Simulation summary

MACE-MPA-0 (machine-learned potential) run on SrCuGa₂Al(100) surface (#119), 6.3-Å-thick slab finished: surface energy = 0.85 J/m2
DFT-r2SCAN run on Zr2AuGe2 (P4/mbm), (100) surface, 3.4 Å film finished: density of states within about 0.2 eV of the Fermi level = 0.780 states/eV per atom
PBEsol+SOC run on MnPtCuAl (F-43m), (110) surface, 4.2 Å film finished: net magnetic moment = 1.07 μB/atom
DFT-HSE06 run on Mg₃Cd₃S₂Se₄ (#8), S_Se× (site 2 of 4), supercell of 36 atoms finished: theoretical widest gap near the Fermi level = 2.691 eV, theoretical gap between filled and empty levels = 2.691 eV
mBEEF run on CaPdZnGa(112̄0) surface (#160), 6.5-Å-thick slab finished: work function = 3.36 eV
DFT-PBEsol run on HoCuPb(112̄0) surface (#186), 4.6-Å-thick slab finished: spin polarisation near the Fermi level = -55.41 %, largest spin moment on one atom = 3.454 μB
DFT-HSE06 run on Mg2Pt4Pd2B (I4/mmm), (101) surface, 13.9 Å film finished: theoretical band gap = 0.00 eV
DFT (LDA) run on La₂Ni₂GeSi (#99), As_Si, 1 out of 4 (remark: doubtful: it includes the strain energy of another functional's geometry) finished: substitution energy = -0.60 eV
DFT-PBEsol run on La₃RhAl₃Ge₂ (#157), Al_La×, 27-site supercell, all Δμ = 0 relative to the elemental phases finished: formation energy = 1.94 eV
r2SCAN+D3(BJ)-ATM+SOC run on MgHg₂Zn₂Se₅ (#119), Cd_Mg, 1 out of 5 (remark: doubtful: it includes the strain energy of another functional's geometry) finished: substitution energy = 1.44 eV
r2SCAN+SOC run on hexagonal K₃Bi(0001) surface (#194), 10.9-Å-thick slab (remark: doubtful: it includes the strain energy of another functional's geometry) finished: surface energy = 0.20 J/m2
GW (G0W0 from r2SCAN) run on Sn3Si3N8 (C2), neutral Sn vacancy (site 2 of 2), 28-atom cell finished: theoretical widest gap near the Fermi level = 1.073 eV, theoretical gap between filled and empty levels = 1.073 eV
HSEsol run on SnBr₂ (#164), two-dimensional (2D) nanosheet, 1-layer-thick film finished: theoretical smallest direct gap = 3.382 eV; vs measured: bulk SnBr2 (Pnma): band gap 3.4 eV (powder, 300 K, diffuse reflectance)
DD-RSH-CAM run on Ag₂Ga₂Se₃Po (#5), As_Se (site 1 of 2), 1 out of 12 finished: theoretical gap between filled and empty levels = 0.000 eV, largest spin moment on one atom = 0.252 μB
r2SCAN+SOC run on Pd₅Cu₂Sb(100) surface (#139), 8.1-Å-thick slab finished: work function = 4.76 eV
DFT (LDA) run on Ca₃Ni₄In₄(001) surface (#217), 7.7-Å-thick slab finished: density of states within about 0.2 eV of the Fermi level = 0.773 states/eV per atom
DFT-HSE06 run on TaNbCo(110) surface (#69), 8.5-Å-thick slab finished: density of states within about 0.2 eV of the Fermi level = 0.688 states/eV per atom
r2SCAN+rVV10 run on YNb₃Fe₈ (#156) finished: density of states within about 0.4 eV of the Fermi level = 0.779 states/eV per atom, spin polarisation near the Fermi level = 19.19 %, largest spin moment on one atom = 2.659 μB
DFT-HSE06 run on ScRh₂Si₂(100) surface (#139), 3.9-Å-thick slab finished: density of states within about 0.2 eV of the Fermi level = 0.410 states/eV per atom
DFT-r2SCAN run on Sc₄CTeS (#74) finished: density of states within about 0.4 eV of the Fermi level = 0.607 states/eV per atom
PET-OMat-S (machine-learned potential) run on Hf₃Zr₂WSi₆C₁₂ (#157) finished: transverse speed of sound in a polycrystal = 3.081 km/s, elastic Debye temperature = 437.3 K
DFT-PBEsol run on InAl5N5As (P3m1), Pb substituting for In, 1 in 4 finished: substitution energy = 1.10 eV
DFT-PBEsol run on Hf₂Ni₁₂P₇ (#174), W_Hf (18-fold site), 1 out of 4 finished: substitution energy = 3.27 eV
r2SCAN+D4 run on KBiTe₂(112̄0) surface (#166), 4.5-Å-thick slab finished: surface energy = 0.27 J/m2